Calculated properties

W2Re2S5Te3 (P3m1), +2% biaxial strain parallel to (0001), zero out-of-plane strain | r2SCAN+D3(BJ) | density of states within about 0.4 eV of the Fermi level 0.402 states/eV per atom | energy relative to the unstrained cell 10.21 meV/atom | mean in-plane stress, positive in tension 3.845 GPa
IrMn (P4/mmm), sheared by +2.4% between the [110] and [001] axes | MACE-MPA-0 (machine-learned potential) | energy relative to the unstrained cell 3.983 meV/atom | shear stress 3.889 GPa
MgIn2SiN4 (I-42m), (001) plane strained biaxially by +1.6% | LAK | calculated smallest direct gap 2.239 eV
La3Cu2 (I4/mmm) | r2SCAN | density of states within about 0.2 eV of the Fermi level 1.075 states/eV per atom
V3Ag2 (I4/mmm), on the lattice of Ti3Ag2 | HSE06 | density of states within about 0.2 eV of the Fermi level 0.512 states/eV per atom | shear modulus (Hill average) 30.83 GPa | Young's modulus (Hill average) 76.82 GPa | elastic constant C11 127.9 GPa | elastic constant C12 8.90 GPa | elastic constant C13 31.87 GPa
Rb2FeSe2 (Ibam) | PBEsol (remark: doubtful) | hole mass (harmonic mean over directions) 1.611 m_e
Pb3MgTeSSe2 (C2/m) | WC (remark: doubtful: it includes the strain energy of another functional's geometry) | formation energy -0.68 eV per atom
Sn4CdSe2Te3 (R3m), on the lattice of Pb4CdSe2Te3 | HSE06 | calculated smallest direct gap 0.751 eV
V2Pt2Se7Te (P3m1), spins ferromagnetic | r2SCAN+D3(BJ) | lattice constant a 3.632 Å | lattice constant c 22.93 Å | density 7.436 g/cm³ | mean distance to the nearest neighbour 2.525 Å
C6H8N10O10 (P-1), (001) plane strained biaxially by -0.5% | rVV10 | calculated smallest direct gap 2.221 eV
CoNiGe2Si2 (R3m), (0001) plane strained biaxially by +3% | r2SCAN | lattice constant a 3.981 Å | lattice constant c 18.71 Å | density 6.189 g/cm³ | mean distance to the nearest neighbour 2.323 Å | shortest distance from Si to its first shell of neighbours 2.244 Å | longest distance from Si to its first shell of neighbours 2.422 Å
BaCaBiF (P4/nmm) | revTPSS (remark: doubtful: it includes the strain energy of another functional's geometry) | formation energy -2.00 eV per atom
Bi2AlS4I (C2/m) | PET-MAD-S 1.6 (machine-learned potential) | volume 26.1 Å³ per atom
MoMnGe (P-62m) | PBEsol | magnetic moment 0.50 μB per atom
Co3Ag2Cu2 (Cm) | MVS | magnetic moment 0.80 μB per atom
WTi2O6 (P-31m) | SCAN | magnetic moment 0.22 μB per atom
PtAgF6 (R-3), under 8 GPa | MVS | calculated band gap 0.00 eV
CuC2N3 (copper(I) dicyanamide) (Pnma), under 4 GPa | r2SCAN | lattice constant a 15.12 Å | lattice constant b 3.211 Å | lattice constant c 5.652 Å | density 3.137 g/cm³ | mean distance to the nearest neighbour 1.296 Å | shortest distance from C to its first shell of neighbours 1.171 Å
CdRhCo2C (P4/mmm) | rSCAN | magnetic moment 0.55 μB per atom
La3Pd4Si4 (Immm) | r2SCAN | lattice constant a 4.266 Å | lattice constant b 4.291 Å | lattice constant c 24.64 Å | density 7.029 g/cm³ | mean distance to the nearest neighbour 2.662 Å; vs experimental value: a = 4.225, c = 24.551 Å (X-ray diffraction, on the paper's own axes)
C17Fe5NiO16 (P-1) | HISS | calculated band gap 2.74 eV
HfV2C2 (Immm) | PBEsol+DMFT | largest lasting moment of a d shell in the paramagnet 0.066 μB | largest instantaneous moment of a d shell 1.747 μB | mass enhancement of the quasiparticles 1.158
WCo2Cu (I4/mmm) | optB86b-vdW | calculated band gap 0.00 eV
Co4Pd3Ni2 (C2/m) | PET-OMat-S (machine-learned potential) | lowest optical phonon at the zone centre (negative if imaginary) 120.8 cm⁻¹